Calculated properties

When the elementary step MoH2* + H* → MoH* + H2* on hexagonal MoSi2(10-11) with Si termination is calculated with harmonic transition-state theory on optB88-vdW//rev-vdW-DF2 (remark: the same calculation in rev-vdW-DF2 missed its lab check on barriers; the saddle is only one stage's, and another may be higher; DFT didn't follow the whole path), the log10(k_rev/s⁻¹) at 300 °C, per site at unit coverages is 9.2.
When Lu2Ni2In [Cmmm, no. 65] (relaxed using the r2SCAN functional, c the shortest axis and b the longest) is calculated with r2SCAN + Boltzmann transport with a constant mean free path (remark: not checked against measurements), the Δρ⊥/ρ0 (orbital, averaged over three axes, Bλ = 100 T·nm) is 2.0 %, the Δρ⊥/ρ0 (orbital, averaged over three axes, Bλ = 1000 T·nm) is 48 %, the three-axis-averaged longitudinal orbital magnetoresistance at Bλ = 100 T·nm is 0.76 % and the three-axis-averaged longitudinal orbital magnetoresistance at Bλ = 1000 T·nm is 15 %.
We ran r2SCAN+rVV10 on GaMe3 adsorbed on amorphous Al2O3 with 7.2 F per nm² (molecular adsorption, coverage 0.90 nm⁻²) (remark: one small patch, and a learned potential made the glass; the surface is metastable, as it has a lower form; at best metastable, as a reacted form is lower in r2SCAN+rVV10; a bond of the surface opens) and found that its q_ads (Bader, net) is 0.03 e and its adsorption-induced vacuum level shift is -0.77 eV.
When a Zn atom (bonded to 4 O at 1.94 to 2.02 Å) in a-InGaZnO4 obtained at a quenching rate of 270 K ps⁻¹ (defect-free quenched configuration #6) is calculated with r2SCAN with semicore states (remark: such values missed their lab check; a learned potential made the glass; the sign means little, as η is near 1), the C_Q (e²qQ/h) of ⁶⁷Zn is -18.5 MHz.
We ran r2SCAN + spin-orbit coupling on Sc3RuC4 [Immm, no. 71] (crystal structure from r²SCAN, cell edges a, b, c in order of increasing length) (remark: the lattice has imaginary phonons at 295 K in one or more functionals) and found that its Sharvin conductance per unit area through the (001) plane is 0.140 ×10¹⁵ S/m², its Sharvin conductance per unit area through the (100) plane is 0.326 ×10¹⁵ S/m², its Sharvin conductance per unit area through the (010) plane is 0.410 ×10¹⁵ S/m², its Sharvin conductance per unit area through the (110) plane is 0.324 ×10¹⁵ S/m², its Sharvin conductance per unit area through the (101) plane is 0.318 ×10¹⁵ S/m² and its Sharvin conductance per unit area through the (011) plane is 0.392 ×10¹⁵ S/m².
We ran rev-vdW-DF2 on r2SCAN+rVV10 geometries on lone aluminum adatom on suspended monolayer 1H-MoS2 with one Mo and three of its coordinating S atoms missing, cut from the upper surface (remark: not checked against measurements; the top is a crossing of two electronic states; leaving the opening costs more) and found that its crossing barrier from the upper face to the lower face, with the landed adatom as initial state is 0.45 eV.
We ran ωB97M-V//PBE0-D3(BJ) on the gas-phase reaction Al(N(CH3)2)2(Me-amd) → Al(N(CH3)2)(Me-amd) + N(CH3)2 (Me-amd: N,N'-dimethylacetamidinate) (remark: not checked against measurements) and found that its ΔH_rxn at 298 K is 405.9 kJ/mol.
When aluminum interstitial in amorphous AlN (Fermi energy at midgap) is calculated with DD-PBE0 on r2SCAN geometries (remark: not checked against measurements; a learned potential made the glass), the energetically favoured charge state is 3 e.
When BBr3 adsorbed on Mo(111) is calculated with detailed balance with unit sticking on RPBE//rev-vdW-DF2 (remark: the same calculation in rev-vdW-DF2 missed its lab check on binding energies; some starts fell apart, so it may be short-lived), the log10 k_des(200 °C) in s⁻¹ is -3.6, the log10 k_des(300 °C) in s⁻¹ is -0.2 and the log10 k_des(400 °C) in s⁻¹ is 2.2.
When gas-phase IrI(CO) fragmentation yielding IrI and CO is calculated with ωB97M-V//ωB97X-D3(BJ) (remark: not checked against measurements; a ground state's spin is unsure), the bond dissociation energy D_0 is 2.24 eV.
When the band of the Si-P stretch of PH2 bonded to Si (mixed with the skeletal bend at Si bonded to C, P and two Si; skeletal bend at CH bonded to three Si; one mode per cell) at the reacting site after the step PH3(g) → PH2* + H* (at the two atoms of one dimer (bare Si and bare C)) on (2×1) reconstruction of clean Si(001) (2.4 nm² per periodic cell) is calculated with DFT (PBEsol) (remark: the product may have lower forms), the average length of the stretching bonds is 2.272 angstrom.
When the P21/c monoclinic phase of ZrO2 with Sr dopants at 3.12% of cation sites and charge-neutralizing O vacancies at 1.56% of sites (Zr31SrO63 SQS supercell, one configuration, matched to the polar phase's (001) plane at +1% biaxial strain, own lowest-energy orientation) is calculated with r2SCAN+rVV10, the effective coordination number of strontium is 5.8, the average length of bonds to Sr is 2.408 angstrom, the effective coordination number of zirconium is 6.6, the average length of bonds to Zr is 2.146 angstrom, the effective coordination number of oxygen is 3.4 and the average length of bonds to O is 2.149 angstrom.
When the gas-phase reaction MnF → Mn + F is calculated with PBE0-D3(BJ), the bond dissociation enthalpy at 298 K is 462.3 kJ/mol and the ΔS of reaction at T = 298 K and p = 1 bar is 91 J/(mol K).
We ran HSE06 on r2SCAN+rVV10 geometries on antipolar orthorhombic (Pbca) Hf0.5Zr0.5O2 with Ce on 6.25% of the cation sites (clamped to the polar phase's (001) plane at -2% biaxial strain, in its own lowest orientation, one quasi-random Hf15Zr15Ce2O64 cell) (remark: not checked against measurements) and found that its ΔE relative to the polar Pca2_1 film is -38.6 meV per formula unit.
When the reaction Si-O + H2O → Si-OH + H-O of one molecule with one Si-O bond in non-crystalline Zn2SiO4 (local geometry of one site picked for a low-energy final state: 1.59 Å bond from the attacked Si (4 O ligands) to the leaving O (bound to 1 Si and 1 Zn, 145° apart)) is calculated with PBE0-D3(BJ) on r2SCAN+rVV10 geometries (remark: a learned potential made the glass; the molecule splits at another bond first), the theoretical supercell band gap at Γ in the product state is 4.85 eV.
We ran PBEsol at r2SCAN's lattice on P on Ga's site in zinc-blende GaAs [F-43m] (charge +1, Td symmetry) (remark: the cell may be too small) and found that its ⟨d(P–As)⟩ (defect P, 4 neighbors, 64-site cell, 1 k-point) is 2.437 angstrom.
When t-HfO2:Ca (P42/nmc) with 3.12% Ca on the cation sublattice and 1.56% charge-compensating V_O on the O sublattice (Hf31CaO63 SQS supercell, one configuration, matched to the polar phase's (111) plane at +3% biaxial strain, own lowest-energy orientation) is calculated with r2SCAN+rVV10 (remark: the tetragonal cell is distorted, and is tetragonal only on average), the effective coordination number of calcium is 5.9, the average length of bonds to Ca is 2.312 angstrom, the effective coordination number of hafnium is 6.6, the average length of bonds to Hf is 2.138 angstrom, the effective coordination number of oxygen is 3.4 and the average length of bonds to O is 2.143 angstrom.
When the reaction O-H* + Hf(NEtMe)4 → O-Hf(NEtMe)3* + HNEtMe (Hf(NEtMe)4 = tetrakis(ethylmethylamido)hafnium) at a full inhibitor layer of bis(dimethylamino)dimethylsilane (bound by SiMe2(NMe2)2 + H* → SiC4H12N* + C2H7N; 1.7 per nm²) on amorphous HfO2 with 6.7 OH per 100 Å² of surface (in-plane cell area 1.19 nm²) is calculated with ωB97M-V//r2SCAN+rVV10 (remark: not checked against measurements; a surface atom is drawn up, over an unknown barrier; an unconfirmed saddle; one patch of a glass that a learned potential made), the ETS − E(separated reactants) is 0.60 eV, the activation energy Ea referenced to the adsorbed state is 1.77 eV and the ΔETS, inhibited minus uninhibited surface, each at its best site is 2.85 eV.
When Ge on Se's site in free-standing monolayer 1T-PtSe2 is calculated with HSE06 hybrid DFT (remark: an unsure charge correction; such values missed their lab check), the (2-/-) double acceptor level above the valence band is 2.32 eV, the (2-/-) double acceptor level below the conduction band is -0.34 eV and the position of the -1/-2 defect transition level relative to E_vac is -3.81 eV.
When single W atom on freestanding monolayer 1H-MoS2 with an O_S substitutional defect in the upper face is calculated with RPBE on r2SCAN+rVV10 geometries (remark: the same calculation in r2SCAN+rVV10 missed its lab check; the atom pulls one of the sheet's from its place; a lower state that displaces an atom of the sheet isn't counted), the binding energy at the global-minimum site with respect to the free atom, positive if bound is 3.54 eV and the most favourable site energy, adatom on the perfect sheet taken as zero is -2.24 eV.
When an O atom (neighbours In at 2.08 Å (which has 5 O), In at 2.16 Å (6 O), In at 2.17 Å (6 O), In at 2.50 Å (6 O)) in non-crystalline In–Ga–Zn oxide with [In]:[Ga]:[Zn] = 4:1:1 (defect-free quenched configuration #2) is calculated with r2SCAN meta-GGA (remark: not checked against measurements; a learned potential made the glass), the O 1s binding energy shift in the initial-state approximation, relative to the O mean in the pristine film is -0.09 eV.
When the HF-facilitated reaction of water with Si(OH)3-F that breaks the Si–F bond in aqueous solution (3 additional explicit water molecules, 1 M etchant, associative mechanism) is calculated with PBE0-D3(BJ)/SMD//B3LYP-D4 (remark: this method missed its lab check; the change with temperature is unreliable), the log10 k (Eyring, per bond, k in s⁻¹, 80 °C, 1 M etchant) is 0.0.
When wurtzite Al0.67Sc0.33N with 8.33% Y on the cation sublattice ((0001) film, εxx = εyy = +1%, single SQS cell (Al28Sc16Y4N48)) is calculated with r2SCAN+rVV10, the mean Bader charge on Al atoms is 2.49 e, the mean Bader charge on Sc atoms is 1.88 e, the mean Bader charge on Y atoms is 1.96 e and the mean Bader charge on N atoms is -2.24 e.
When Co2B [I4/mcm] is calculated with RPBE//rev-vdW-DF2 (remark: only collinear orders in a small cell were searched), the net magnetic moment per f.u. is 2.09 Bohr magnetons and the highest magnetic moment on any atom is 1.06 Bohr magnetons. Experiment gives it an ordered moment of 0.8 μB (tetragonal CuAl2-type, for Co).